Calculated properties

We ran DFT (r2SCAN) on the (10-10) surface of MgZnO2 (P3m1) and found that its specific surface energy is 1.31 J/m².
When calcium silver telluride (CaAg2Te2) (P-3m1) (temperature: 300) is calculated with Boltzmann equation in r2SCAN+rVV10, the r2SCAN BTE mode-averaged phonon linewidth normalized by frequency at room temperature is 17.00 %.
We ran DFT (r2SCAN) on skutterudite iridium triphosphide (Im-3) and found that its atomic volume is 16.3 Å³/atom.
When zirconium aluminum nitride (Zr3AlN) (Cmcm) is calculated with DFT (r2SCAN), the ΔE_f is -1.09 eV/atom.
When LiAg2SbSeS3 (Pc) is calculated with hybrid DFT (HSE06), the theoretical minimum direct band gap is 1.71 eV.
When ZnAl2SiN4 (I-42m) is calculated with HISS, the band gap calculated with HISS is 5.24 eV and the theoretical HISS minimum direct gap minus fundamental gap is 0.24 eV.
When half-Heusler MgAuSn is calculated with r2SCAN, harmonic, the lowest Γ-point optical phonon frequency (r2SCAN, negative if imaginary) is 130 cm^-1, the highest q = 0 phonon frequency from the analytic part of the r2SCAN dynamical matrix is 208 cm^-1, the min. cell-doubling phonon freq. (r2SCAN, imaginary as negative) is 50 cm^-1, the largest-magnitude imaginary frequency in the r2SCAN phonon spectrum (shown as negative, 0 if none) is 0 cm^-1, the max. phonon freq. (r2SCAN) is 226 cm^-1 and the average phonon frequency (r2SCAN) is 136 cm^-1.
When Li3B3Te2O12 (Ia-3d) is calculated with DFT (r2SCAN), the density is 4.80 g/cm³, the ΔE vs. competing phases is 76 meV/atom and the cohesion energy is 4.96 eV/atom.
When hafnium tungsten cobalt silicide (HfWCo2Si2) (P-4m2) (temperature: 300) is calculated with DFT (r2SCAN), the c-axis lattice thermal conductivity at room temperature from the Boltzmann transport equation with r2SCAN is 20.27 W/m·K.
We ran hybrid DFT (HSE06) on lanthanum borate (Cc) and found that its theoretical minimum direct band gap is 6.17 eV and its theoretical E_gap with SO coupling is 6.17 eV.
When NaNbO3 (R-3c) is calculated with r2SCANh, of the electrons alone, at long wavelengths, the Δn is 0.357 and the n is 1.888.
When ordered GaTe0.5Se0.5 (P6_3mc) is calculated with TASK, the theoretical direct–fundamental bandgap difference (TASK) is 0.00 eV.
We ran hybrid DFT (HSE06) on zinc nitride (Ia-3) and found that its theoretical band-gap energy is 0.92 eV. Experiment gives Zn3N2 (cubic anti-bixbyite, Ia-3) a band gap of 1.2 eV (film, optical transmittance and reflectance).
We ran DFT (r2SCAN) on Fe8Os8Al28Si3 (P2) and found that its bulk elastic modulus is 161 GPa.
When iron osmium beryllium silicide (Fe8OsBe6Si9) (Cmmm) is calculated with DFT (r2SCAN), the shear modulus is 174 GPa and the Young's modulus E is 418 GPa.
When PdSeS (P2_12_12_1) (temperature: 300, bands: hse06, carriers: electrons, doping: 19) is calculated with strained cells' levels (r2SCAN, without spin-orbit coupling), the electron DP constant is 2.5 eV.
When HgBS (P-3m1) is calculated with r2SCAN+rVV10, the charge-current spin polarization P_j (majority spin positive) is 0.00 %, the r.m.s. velocity on the Fermi surface is 7.30 10⁵ m/s, the smallest principal value of the plasma frequency tensor is 0.04 eV, the ρλ figure of merit is 40.8 10⁻¹⁶ Ω m², the resistivity times electron mean free path along the axis where the product is smallest is 27.2 10⁻¹⁶ Ω m² and the plasma frequency for light polarized along a is 3.92 eV.
We ran r2SCAN+rVV10 on lithium silver aluminum telluride (LiAgAl2Te4) (I-4) and found that its ΔE_f is -0.61 eV/atom.
When germanium monosulfide (Cmcm) (gap: HSE06, wavelength: 589, thickness: 500) is calculated with r2SCAN+D4 with independent particles and HSE06's gap, where absorption reaches 1 per μm (remark: by direct transitions alone, 0.16 eV above the indirect gap), the photon energy at α = 1 × 10⁴ cm⁻¹ is 0.86 eV.
We ran DFT (r2SCAN) on the (110) face of intermetallic ScGa2Al (P4/mmm) and found that its specific surface energy is 1.21 J/m².
When iridium silicide (IrSi2) (P4/mmm) is calculated with r2SCAN+rVV10, the total magnetic moment per atom is 0.15 μB per atom.
When Be3Se2S (Cmc21) is calculated with hybrid DFT (HSE06), the total magnetic moment per atom is 0.00 μB per atom.
When HgTaHS2 (R3m) is calculated with r2SCAN+rVV10, the density is 8.34 g/cm³, the ΔE vs. competing phases is 24 meV/atom and the cohesion energy is 4.30 eV/atom.
We ran r2SCAN+U+rVV10 on nickel gallium aluminum oxide (NiGaAlO4) (Imma) and found that its Debye sound velocity is 4.88 km/s, its fastest elastic wave speed in any crystal direction is 8.65 km/s, its lowest elastic wave velocity along any direction is 3.65 km/s, its polycrystalline acoustic impedance is 44.4 MRayl and its amorphous limit of the lattice thermal conductivity at room temperature from the Cahill model is 1.52 W/m·K.
When LaSnSbO6 (P312) is calculated with DFT (r2SCAN), the density is 6.13 g/cm³ and the cohesion energy is 5.33 eV/atom.
We ran DFT (r2SCAN) on niobium vanadium carbide (Nb2V2C3) (C2/m) and found that its ΔE_f is -0.66 eV/atom.
We ran DFT (r2SCAN) on TlPbO3 (R-3) and found that its ΔE_f is -0.83 eV/atom.
We ran DFT (r2SCAN) on intermetallic MgAg2Sn (Fm-3m) and found that its density is 7.65 g/cm³, its ΔE vs. competing phases is 93 meV/atom, its cohesion energy is 2.71 eV/atom and its total DOS at the Fermi energy is 0.31 per eV per atom.
When iron oxyfluoride (P-6m2) is calculated with r2SCAN+U, the total magnetic moment per atom is 0.00 μB per atom.
We ran r2SCAN+rVV10 on NaInSb2 (Aem2) and found that its theoretical band-gap energy is 0.00 eV.
We ran DFT (r2SCAN) on SrGe2As2 (R-3m) and found that its ΔE_f is -0.46 eV/atom.
We ran r2SCAN+rVV10 with independent particles and HSE06's gap on Rb2Cu2SeS (P-6m2) and found that its polarization anisotropy of the absorption onset is 2.42 eV, its independent-particle electronic dielectric constant is 5.50, its theoretical maximum solar cell efficiency for a film 500 nm thick is 31.1 % and its optical absorption coefficient α at 589 nm is 4.68 per μm.